DFT results

Au2Bi (Fd-3m); DFT (PBEsol); lattice constant a 7.942 Å; density 15.99 g/cm³; mean distance to the nearest neighbour 2.970 Å; shortest distance from Au to its first shell of neighbours 2.808 Å; longest distance from Au to its first shell of neighbours 2.808 Å [measured: a = 7.958 Å, density 15.891 g/cm³ (maldonite, Cu2Mg type, 298 K, X-ray density)]
AlB$_{2}$N$_{2}$P (No. 119), (001) biaxial strain, ε = +2.4%; DFT (PBEsol); lattice constant a 3.041 Å; lattice constant c 12.45 Å; density 3.103 g/cm³; mean distance to the nearest neighbour 1.790 Å; shortest distance from Al to its first shell of neighbours 1.877 Å; longest distance from Al to its first shell of neighbours 1.877 Å
A7 Sb, pressure: 2 GPa; DFT (PBEsol); lattice constant a 4.280 Å; lattice constant c 10.81 Å; density 7.076 g/cm³; mean distance to the nearest neighbour 2.913 Å; shortest distance from Sb to its first shell of neighbours 2.913 Å; longest distance from Sb to its first shell of neighbours 3.218 Å [measured: Sb (arsenic structure, R-3m) at ambient pressure: a = 4.31, c = 11.279 Å (299 K, X-ray diffraction); Sb (α, R-3m) at ambient pressure: density 6.68 g/cm³]
zinc-blende ZnSe (F-43m), +2% biaxial strain in the (111) plane; DFT (PBEsol); lattice constant a 5.682 Å; density 5.230 g/cm³; mean distance to the nearest neighbour 2.443 Å; shortest distance from Se to its first shell of neighbours 2.443 Å; longest distance from Se to its first shell of neighbours 2.467 Å; strain normal to the (111) plane -1.287 % [measured: unstrained ZnSe (sphalerite, F-43m): a = 5.668 Å (298 K); unstrained ZnSe (stilleite, cubic, F-43m): density 5.263 g/cm³ (298 K, X-ray cell volume)]
Pd (Fm-3m), at 6 GPa; DFT (PBEsol); lattice constant a 3.840 Å; density 12.49 g/cm³; mean distance to the nearest neighbour 2.715 Å; shortest distance from Pd to its first shell of neighbours 2.715 Å; longest distance from Pd to its first shell of neighbours 2.715 Å; change in volume -2.693 % [measured: Pd (cubic, Fm-3m) at ambient pressure: density 12 g/cm³ (293 K); Pd (fcc, Fm-3m) at ambient pressure: a = 3.89 Å]
beta1-Cu$_{3}$Al (No. 225); DFT (r2SCAN); lattice constant a 5.781 Å; density 7.480 g/cm³; mean distance to the nearest neighbour 2.503 Å; shortest distance from Al to its first shell of neighbours 2.503 Å; longest distance from Al to its first shell of neighbours 2.503 Å [measured: a = 5.84 Å (β1, BiF3 type, listed for 300-600 C)]
WMoGe$_{2}$Si$_{2}$ (No. 123); DFT (PBEsol); lattice constant a 3.247 Å; lattice constant c 8.008 Å; density 9.463 g/cm³; mean distance to the nearest neighbour 2.623 Å
wurtzite AlN (No. 186); DFT (PBEsol); lattice constant a 3.115 Å; lattice constant c 4.989 Å; density 3.248 g/cm³; mean distance to the nearest neighbour 1.893 Å; shortest distance from N to its first shell of neighbours 1.893 Å; longest distance from N to its first shell of neighbours 1.905 Å [measured: a = 3.11, c = 4.98 Å (wurtzite), density 3.26 g/cm³ (point group 6mm)]
hcp Li (No. 194), +1.5% strain applied along the [0001] axis; DFT (PBEsol) (remark: doubtful: the k-mesh, or the interpolation on it, may be too coarse); lattice constant a 3.030 Å; lattice constant c 5.153 Å; mean distance to the nearest neighbour 3.030 Å; shortest distance from Li to its first shell of neighbours 3.030 Å; longest distance from Li to its first shell of neighbours 3.115 Å; mean transverse strain -0.083 % [measured: unstrained Li (hexagonal, P63/mmc): a = 3.111 Å]
hcp Ag, pressure: 4.5 GPa; DFT (PBEsol); lattice constant a 2.819 Å; lattice constant c 4.681 Å; density 11.12 g/cm³; mean distance to the nearest neighbour 2.819 Å; shortest distance from Ag to its first shell of neighbours 2.819 Å; longest distance from Ag to its first shell of neighbours 2.851 Å [measured: Ag (Fm-3m) at ambient pressure: density 10.53 g/cm³ (cast); Ag (P63/mmc) at ambient pressure: a = 2.93, c = 4.79 Å (diffraction)]
CaWO$_{4}$ (No. 88); DFT (PBEsol); lattice constant a 5.234 Å; lattice constant c 11.25 Å; density 6.205 g/cm³; mean distance to the nearest neighbour 1.904 Å; mean distance from Ca to its 8 nearest neighbours 2.436 Å [measured: a = 5.25, c = 11.39 Å (scheelite), density 6.12 g/cm³ (tetragonal, 293 K, X-ray density)]
MgZnSe$_{2}$ (No. 186); DFT (PBEsol); lattice constant a 4.084 Å; lattice constant c 13.44 Å; density 4.237 g/cm³; mean distance to the nearest neighbour 2.474 Å